Simulation summary

crystal, space group, system, lab value, method, volume [Å³/atom]
cubic perovskite KMgF3, Pm-3m, -, volume 12.70 Å³/atom (diffraction), DFT-PBE, 13
rhombohedral Al2AsP, #160, (0001) plane strained biaxially by +3%, -, DFT-PBEsol, 23